DFT results

According to r²SCAN, the neutral V_In defect in Nb2Ru3In in P4/mmm, tetragonal (relative to the pure elements, supercell of 24 atoms) has a formation enthalpy of 1.43 eV.

According to PET-MAD-S 1.6 (machine-learned potential), the In_Sn defect (9-fold site) in LaRh6Sn4 in P-6m2, hexagonal (on 1 of 12 sublattice sites) has a ΔE_sub of 0.85 eV.

According to r²SCAN, a (110)-oriented Fe4PdNi5 surface in Pmmm, orthorhombic (4.1 Å thick) has an average DOS within approximately ±0.2 eV of the Fermi level of 0.826 states/eV per atom, a spin polarisation near the Fermi level of -69.14 % and a largest atomic spin magnetic moment of 3.165 Bohr magnetons.

At the GGA-PBEsol level, lutetium pyrosilicate (Lu2Si2O7) in C2/m, monoclinic shows a theoretical largest E_g near the Fermi energy of 4.646 eV and a theoretical E_gap (HOMO-LUMO) of 4.646 eV. When it is measured, the optical gap is 7.15 eV (10 K, exciton peak in synchrotron VUV luminescence excitation).

At the r²SCAN level, Rb6Ag3Cr3SeCl17 in P1, triclinic (remark: doubtful) shows a largest atomic spin magnetic moment of 2.856 Bohr magnetons.

According to SevenNet-l3i5 (machine-learned potential), the Al_Ni defect in PtPdNi2Si2 in P4mm, tetragonal (on 1 of 8 sublattice sites) has a ΔE_sub of 0.83 eV.

At the DFT-LDA level, Ru3Rh2Co5 in P3m1, trigonal (remark: doubtful) shows an average DOS within approximately ±0.4 eV of the Fermi level of 1.236 states/eV per atom, a spin polarisation near the Fermi level of -4.07 % and a largest atomic spin magnetic moment of 1.589 Bohr magnetons.

At the GGA-PBEsol level, MgCdHg2Te4 in R3m, rhombohedral shows a mean atomic volume of 34.1 Å³ per atom.

At the r2SCAN+D3(BJ)-ATM level, Ba4N2HBr in R-3m, rhombohedral shows a mean atomic volume of 26.3 Å³ per atom.

According to DFT-LDA, PbBiO2F in P2_1/m, monoclinic (remark: doubtful) has a directional harmonic mean hole mass ⟨1/m_h*⟩⁻¹ of 1.900 m₀.

According to PET-OMAD-S (machine-learned potential), the Au_Ag defect in Ca2AgIn in Fm-3m, cubic (on 1 of 8 sublattice sites) has a ΔE_sub of -0.77 eV.

At the optPBE-vdW level, the neutral V_Se defect (site 2 of 5) in TiPt2SSe5 in P3m1, trigonal (36 atoms/cell) shows an average DOS within approximately ±0.4 eV of the Fermi level of 0.312 states/eV per atom.

According to GGA-PBEsol, a (11-20)-oriented PdNiAuIn2 surface in P3m1, trigonal (6.6 Å thick) has an average DOS within approximately ±0.2 eV of the Fermi level of 0.563 states/eV per atom.

At the HSE level, the (11-20) surface of InAl4As4Sb in R3m (6.2 Å film) shows an average nearest-neighbor distance of 2.481 Å, a vertical distance between the film's topmost and bottommost nuclei of 4.919 Å and a separation of the closest pair of atoms of 2.421 Å.

At the r²SCAN level, the Pd_Ir defect (site 1 of 3) in Sr2MgIr4Sb3 in C222, orthorhombic (on 1 of 12 sublattice sites) shows an average DOS within approximately ±0.4 eV of the Fermi level of 0.513 states/eV per atom.

According to r²SCAN, Mo substituting for In (site 2 of 2) in ε-InSe in P-6m2 (1 in 16) (remark: doubtful: it includes the strain energy of another functional's geometry) has a ΔE_sub of 2.76 eV.

At the GGA-PBEsol level, the (010) surface of TiMoAl2 in Imm2 (8.4 Å film) shows a γ_surf of 2.02 J m⁻².

At the GGA-PBEsol level, Ba3Au2In7 in R-3m, rhombohedral shows a formation energy per atom of -0.49 eV atom⁻¹.

At the GGA-PBEsol level, Mn2CoBi3S6 in C2/m, monoclinic shows a bulk modulus of 86 GPa.

At the SCAN+rVV10 level, a neutral Te-on-Mo antisite in WMoS3Te in R3m (54-atom cell) shows a total magnetization of the cell of 2.002 Bohr magnetons and a largest atomic spin magnetic moment of 0.160 Bohr magnetons.

At the MACE-MPA-0 (machine-learned potential) level, Cu2HgSiS2Se2 in P1, triclinic shows a mean atomic volume of 21.6 Å³ per atom.

According to rVV10, an ultrathin sheet of ZrSn3S7Se in Pm, monoclinic (layer count 1) (remark: doubtful: the gap is so narrow that the bands may be inverted) has a directional harmonic mean hole mass ⟨1/m_h*⟩⁻¹ of 0.311 m₀.

According to SevenNet-l3i5 (machine-learned potential), the S_O defect (4-fold site) in KNaGdTaO5 in P4/nmm, tetragonal (on 1 of 20 sublattice sites) has a ΔE_sub of 3.03 eV.

At the HSE level, Cd2SiGeO6 in R3 shows a theoretical band gap E_g of 3.77 eV.